Simulation summary

## manganese phosphide, thin film exposing the (001) face, approx. thickness 9 Å, Te instead of the outermost P
DFT (PBE) results
net moment: 1.01 μB/atom

## Mn3S2Se (Immm), (010) surface, 4.9 Å film
DFT-LDA results
net moment: 1.91 μB/atom

## intermetallic Co2Cu2Al (#44), (110) face, t_film = 8.3 Å
DFT (PBEsol) results
net moment: 0.56 μB/atom

## vanadium diselenide (#164), two-dimensional (2D) nanosheet, 2L
vdW-DF results
net moment: 0.18 μB/atom

## iron nickel boride (Fe3NiB2) (#42)
SCAN results
net moment: 1.19 μB/atom

## NiCu, (11-20) film, about 7 Å thick ({110} on the underlying cubic axes)
DFT-LDA results
net moment: 0.20 μB/atom

## intermetallic Fe2PtPd (#47), (110) face, t_film = 6.6 Å
DFT (PBE) results
net moment: 1.73 μB/atom

## Co8IrAg2Cu (Pm)
DFT (PBE) results
net moment: 1.12 μB/atom

## intermetallic TiCo (#221)
DFT-LDA results
net moment: 0.00 μB/atom

## titanium niobium oxide (TiNbO4) (#30)
DFT (r2SCAN) results
net moment: 0.17 μB/atom

## GeCrTe3 (#148)
DFT-LDA results
net moment: 0.60 μB/atom
lab value: net moment 0.6 μB/atom (roughly, at 2 K, by SQUID magnetometry, on a single crystal)

## L11 PtCo (R-3m), (11-20) surface, 6.8 Å film
DFT (PBE) results
net moment: 1.17 μB/atom